First-principles data

With r2SCAN meta-GGA, we obtain for Heusler MnNi2Ge (Fm-3m) a density of states within about 0.2 eV of the Fermi level of 0.540 states/eV per atom, a mean Fermi velocity of 5.059 10⁵ m/s, a spin polarisation near the Fermi level of -23.64 % and a largest spin moment on one atom of 3.675 μB.
Measurements on BiFeO3 (rhombohedral R3c) at ambient pressure find a highest zone-centre phonon of 525 cm⁻¹ (bulk sample, E mode, Raman spectroscopy). With r2SCAN meta-GGA, we obtain for rhombohedral BiFeO3 (R3c) (at 5 GPa) (remark: without LO-TO splitting) a top optical phonon of 654 cm-1.
Calculations on TiSi (Cmmm) with DFT-LDA yield a longest distance from Si to its first shell of neighbours of 2.779 Å.
Experiment gives Co2InZr2 (P4/mbm) a = 7.205, c = 3.316 Å (powder, X-ray diffraction). Calculations on Co2InZr2 (P4/mbm) with DFT (PBEsol) yield a lattice constant a of 7.094 Å, a lattice constant c of 3.261 Å, a density of 8.400 g/cm³, a mean distance to the nearest neighbour of 2.630 Å, a shortest distance from Zr to its first shell of neighbours of 2.626 Å and a longest distance from Zr to its first shell of neighbours of 2.667 Å.